First-principles data

[HSE06] orthorhombic ZnCuPt2 (space group No. 65): theoretical energy gap = 0.00 eV
[HSE12] Rh2PbAs (space group Pmc21): theoretical energy gap = 0.00 eV
[v2-sregTM] hexagonal EuCsTe2 (space group No. 194), ε_[0001] = +2.4%, uniaxial: theoretical energy gap = 0.00 eV
[HSE06] tetragonal lanthanum hexaboride (space group No. 123), in the PuB6 lattice: theoretical energy gap = 0.00 eV
[HSE06+D3(BJ)] monoclinic C8H7SbTe2 (space group No. 4): theoretical energy gap = 1.09 eV
[r2SCAN] YPdGa (space group P-62m), -0.8% biaxial strain in the (0001) plane: theoretical energy gap = 0.00 eV
[HSE06] orthorhombic SnAuYS3 (space group No. 63), +1.5% biaxial strain in (001), no Poisson relaxation: theoretical energy gap = 1.52 eV
[HSE06] Ag2B (space group P63/mmc): theoretical energy gap = 0.00 eV
[LDA] triclinic C14H10N4O4 (space group No. 2), at p = 2 GPa: theoretical energy gap = 2.36 eV
[HISS] LaGa2 (space group P6/mmm), -1% uniaxial strain along [1-100]: theoretical energy gap = 0.00 eV; vs measured: unstrained LaGa2 (P6/mmm): band gap = 0 eV (a metal, no gap)
[HSE06] tetragonal Ba2AgLiTe2F2 (space group No. 115), in the LiAgPb2Te2F2 lattice: theoretical energy gap = 2.91 eV
[PBEsol] tetragonal ZrY4N5 (space group No. 87): theoretical energy gap = 0.00 eV
[OFR2] orthorhombic MnAg2BaS4 (space group No. 23), applied [001]–[100] shear of +2.25%: theoretical energy gap = 0.00 eV
[LDA (VWN)] In3Al3PSb5 (space group Pmm2): theoretical energy gap = 0.00 eV
[HSE06] tetragonal Al3Ni8CoTi4 (space group No. 123), at p = 8 GPa: theoretical energy gap = 0.00 eV
[r2SCAN+D3(BJ)] monoclinic C22H14N2 (space group No. 14), at p = 2 GPa: theoretical energy gap = 2.14 eV
[LDA] 1T-SnSe2 (space group P-3m1): theoretical energy gap = 0.48 eV; vs measured: band gap = 1.31 eV (indirect absorption edge at 5-300 K)
[HSE06@PBE] wolframite-type indium tantalate, ε_[100] = -1%, uniaxial: theoretical energy gap = 5.50 eV
[HSE06] YLuCd2P2O2 (space group P2/m), on the lattice of YLuZn2P2O2: theoretical energy gap = 1.38 eV
[HISS] orthorhombic Sn2Si4C5Ge (space group No. 25), at p = 15 GPa: theoretical energy gap = 0.00 eV
[HISS] monoclinic AgRu5W4 (space group No. 12), in the Nb4Ru5Ag lattice: theoretical energy gap = 0.00 eV
[HSE06] hexagonal barium fluoride (space group No. 194), at p = 4 GPa: theoretical energy gap = 7.91 eV; vs measured: BaF2 (Fm-3m) at ambient pressure: band gap = 10.5 eV
[HSE06] tetragonal ZnCu2CrN (space group No. 123), -4.5% biaxial strain in (001), no Poisson relaxation: theoretical energy gap = 0.00 eV
[PBEsol] tetragonal CuIrBa2O6 (space group No. 87), +1% biaxial strain parallel to (100): theoretical energy gap = 0.00 eV
[LDA] tetragonal Ti2CuSb3 (space group No. 115), applied [100]–[001] shear of +1.8%: theoretical energy gap = 0.00 eV
[HSE06+D3(BJ)] triclinic C6Al2Cl10N2S4 (space group No. 2), at p = 2 GPa: theoretical energy gap = 1.53 eV
[SCAN+rVV10] YInCu2O2Se2 (space group P4mm): theoretical energy gap = 0.00 eV
[PBEsol+DMFT] rhombohedral Ag3Co4 (space group No. 166), ε_[11-20] = -0.75%, uniaxial: theoretical energy gap = 0.00 eV
[r2SCAN+rVV10+SOC] Mg3RuPd2InPb2 (space group Amm2): theoretical energy gap = 0.00 eV
[HSE06] alpha-SrSiO3 (space group C2/c), -1.5% biaxial strain in the (010) plane, other dimensions held: theoretical energy gap = 6.55 eV
[WC] tetragonal NiPt2CoW2 (space group No. 99): theoretical energy gap = 0.00 eV
[HISS+SOC] orthorhombic Cd3Ni6V2Ta (space group No. 65): theoretical energy gap = 0.00 eV